{"formula": "Zn3SCl4", "sg": "I-4m2", "xc": "the Bethe-Salpeter equation (on r2SCAN's bands)", "BSE-calculated electron–hole binding energy of the lowest-lying spin-singlet exciton [eV]": 0.462, "energy of the first bright exciton relative to the lowest singlet exciton [meV]": 0.000, "total oscillator strength f_tot of the first bright exciton [per nm³]": 1.70, "f_osc (first bright exciton, optimal polarization) [per nm³]": 2.5}
{"formula": "YScSe₂", "sg": "R3̄m", "xc": "linear response in LDA", "highest Stoner factor": 0.44}
{"formula": "copper disulfide", "sg": "Pnnm", "lab value": "CuS2 (P21): volume 15.46 Å³/atom (293 K, diffraction)", "xc": "DFT (r2SCAN)", "average volume per atom [Å3/atom]": 16.4}
{"formula": "LaIr₂B₂", "sg": "Fddd", "xc": "DFT (r2SCAN)", "net spin moment [Bohr magnetons per atom]": 0.00}
{"formula": "MgAl2Te2Se2", "sg": "R-3m", "xc": "r2SCAN+rVV10", "calculated energy gap [eV]": 2.23}
{"formula": "LiBa(CO₃)F", "sg": "P6̄", "xc": "r2SCAN+rVV10", "average volume per atom [Å3/atom]": 12.8}
{"formula": "B20 AuBe", "lab value": "superconducting temperature 3.2 K (by electrical resistivity, on a polycrystal)", "xc": "isotropic Eliashberg theory in PBEsol", "T_c (isotropic Migdal–Eliashberg) [K]": 3.2}
{"formula": "Pb₃V₄O₁₃", "sg": "P3", "xc": "DFT (r2SCAN)", "calculated energy gap [eV]": 2.41}
{"formula": "Li₂Hg₃PbBi₄", "sg": "P4/mmm", "xc": "r2SCAN+rVV10", "crystal density [g cm⁻³]": 10.55, "cohesive energy of the solid [eV/atom]": 2.00, "total DOS at the Fermi energy [per eV per atom]": 0.455}
{"formula": "LuScNi₂B₈", "sg": "Amm2", "xc": "DFT (r2SCAN)", "shear modulus [GPa]": 156, "modulus of elasticity [GPa]": 377}
{"formula": "KCaBiF₆", "sg": "P6̄", "xc": "DFT (r2SCAN)", "crystal density [g cm⁻³]": 5.37, "cohesive energy of the solid [eV/atom]": 4.43}
{"formula": "KNaCa₂(CO₃)₂F₂", "sg": "P3̄m1", "xc": "hybrid DFT (HSE06)", "average volume per atom [Å3/atom]": 15.6}